Calculated properties

At the LDA level, cubic SnSi₃C₄ [P4̄3m] (uniaxial strain ε = -1.6% along [111]) shows a lowest zone-centre optic mode frequency (negative when imaginary) of 221.9 cm⁻¹, a one-third of the trace of the high-frequency dielectric tensor of 7.824 and a n_avg (long-wavelength limit, mean over directions) of 2.797.
At the LDA level, a two-dimensional crystal of platinum ditelluride (PtTe₂) shows a conduction band minimum below the vacuum level of 4.3 eV.
According to REBO (force field), a two-dimensional crystal of molybdenum disulfide (MoS₂) (isotropic in-plane strain of -2.4%) has a strain energy of 21.59 meV per atom and a mean in-plane stress (σxx + σyy)/2 (negative in compression) of -5.222 N/m.
At the PET-OMat-S (machine-learned potential) level, MnFe2Pd4Ni5 [P4mm] (remark: without LO-TO splitting) shows a highest-frequency Γ mode without LO–TO splitting of 259 cm⁻¹.
According to MACE-MPA-0+D3(BJ) (machine-learned potential), rhombohedral alumina (Al₂O₃) [R3̄] (uniaxial strain ε = +2% along [0001]) has a strain energy of 3.331 meV per atom and an applied uniaxial stress (σ > 0 for tension) of 5.952 GPa.
According to PBEsol+SOC, orthorhombic PtNiS₂ [Pmmm] ((001) plane strained biaxially by +3%) (remark: doubtful) has a N(E) within ~0.2 eV of EF of 0.173 states/eV per atom and an average electron speed at the Fermi level of 2.270 10⁵ m/s.
According to PBE, LaTi2S4I [P4/mmm] has a ΔEf of -1.4 eV/atom.
According to rSCAN, trigonal ZrTaWC₃ [P3̄m1] (uniaxial strain ε = -0.8% along [11̄00]) has a calculated band-gap energy of 0.0 eV.
At the RPBE level, LaAgCoGe2 [I-4m2] (on the lattice of LaCuCoGe2) shows a net magnetic moment μ of 0.2 μB/atom.
According to r2SCAN, a two-dimensional crystal of PtMoSeTe₃ has an avg. NN distance rNN of 2.626 Å, a geometric thickness (center to center of the outermost atoms) of 3.662 Å, a length of lattice vector a of 3.573 Å, a b-axis length of 6.227 Å and an average nearest-neighbor distance at the 6-coordinate Pt site of 2.740 Å.
According to LDA, monoclinic arsenic triselenide (As₂Se₃) [C2/m] ((100) plane strained biaxially by +4.5%) has a strain energy of 27.80 meV per atom and a direction-averaged in-plane stress σip (positive for tension) of 4.068 GPa.
At the LDA level, orthorhombic MoAl [Cmmm] (at the lattice parameters of TaAl) shows a N(E) within ~0.2 eV of EF of 0.899 states/eV per atom and an average electron speed at the Fermi level of 5.314 10⁵ m/s.
According to PBE, rhombohedral GaScAl₂O₆ [R3] ((112̄0) plane strained biaxially by -0.8%) has a CBM effective mass of 0.45 mₑ.
According to LDA, CuPt-type InGaP₂ has an average volume per atom of 22 Å3/atom.
According to PBE, ScAlN2 [Cm] (-3% uniaxial strain along [001]) has a hole effective mass (harmonic mean over directions) of 0.887 mₑ, a strain energy of 1.855 meV per atom and an applied uniaxial stress (σ > 0 for tension) of -1.334 GPa.
As measured, HfGeO4 (I41/a) has a volume of 10.34 Å³/atom (diffraction). According to SevenNet-l3i5 (machine-learned potential), scheelite-type hafnium germanate has an average volume per atom of 11 Å3/atom.
According to SevenNet-0 (machine-learned potential), Rb3TaNb2O9 [Cm] has a ΔEf of -2.5 eV/atom.
In experiments on Ti (P63/mmc), the volume is 17.66 Å³/atom (diffraction). According to MEAM (force field), rhombohedral titanium (Ti) [R3̄m] has an average volume per atom of 18 Å3/atom.
According to PBE, rhombohedral AlBN₂ [R3m] ((0001) plane strained biaxially by +1%) has a CBM effective mass of 0.43 mₑ.
At the PBEsol level, Heusler FeCo₂In [Fm3̄m] (remark: doubtful) shows a N(E) within ~0.2 eV of EF of 0.330 states/eV per atom and an electron spin polarization in an energy window around EF of 26.45 %.
At the PET-OMat-S (machine-learned potential) level, Ba2AlNbSe6 [P4/mmm] shows a K0 of 55 GPa.
Measurements on Al (Fm-3m) find a bulk modulus of 75.5 GPa (293 K). At the PBE level, cubic aluminum (Al) [Fm3̄m] (input structure in space group I4/mmm) shows a K0 of 79 GPa.
Measurements on CaF2 (Fm-3m) find a smallest direct gap of 12.1 eV (far-UV reflectance). At the PBE+D4 level, CaF2 [Pmc21] shows a calculated min. direct gap of 6.541 eV.
According to Stillinger-Weber (force field), tetragonal Cd₂ZnS₂Se [I4̄m2] ((001) plane strained biaxially by +0.5%) has a strain energy of 0.421 meV per atom and a direction-averaged in-plane stress σip (positive for tension) of 0.558 GPa.